[PBE+D3] cubic USi3 (Pm-3m): magnetization M = 0.00 μ_B/atom
[vdW-DF2] orthorhombic CoB (Pnma): average volume per atom = 8.2 Å^3/atom; vs measured: volume 7.86 Å³/atom (diffraction)
[r2SCAN0] trigonal HfCs2F6 (P-3m1): theoretical lowest direct bandgap = 10.89 eV
[rev-vdW-DF2] orthorhombic Nb2K4S11 (Pca21): formation enthalpy = -0.98 eV per atom
[DFT-LDA] antimonselite (Sb2Se3): formation enthalpy = -0.25 eV per atom; vs measured: formation enthalpy -127 kJ/mol, or -0.263 eV/atom (orthorhombic)
[SCAN] full-Heusler MnRu2Ge: spin moment at the Mn site = 3.31 Bohr magnetons; vs measured: ordered moment 3.8 μB (for Mn, neutron diffraction)
[BEEF-vdW] orthorhombic CaGeO3 perovskite: average volume per atom = 10.9 Å^3/atom; vs measured: volume 10.32 Å³/atom (diffraction)
[revPBE] chalcopyrite FeAgSe2: lattice parameter a = 5.984 Å, lattice constant c = 11.170 Å
[r²SCAN] cubic Cu2Mg (Fd-3m): formation enthalpy = -0.13 eV per atom; vs measured: formation enthalpy -33.55 kJ/mol (calorimetry)
[HSE] monoclinic Ca4LaO10B3 (Cm): lattice parameter a = 8.155 Å, length of lattice vector b = 16.077 Å, lattice constant c = 3.634 Å, angle β between lattice vectors a and c = 101.47 deg; vs measured: a = 8.168, b = 16.081, c = 3.63 Å (X-ray diffraction, on the paper's own axes)
[r2SCAN0] cubic IrNb3 (Pm-3n): formation enthalpy = -0.64 eV per atom
[revPBE] cubic RuO2 (Pa-3): formation enthalpy = -0.77 eV per atom; vs measured: RuO2 (P42/mnm): formation enthalpy -72.8 kcal/mol, or -1.05 eV/atom (298 K)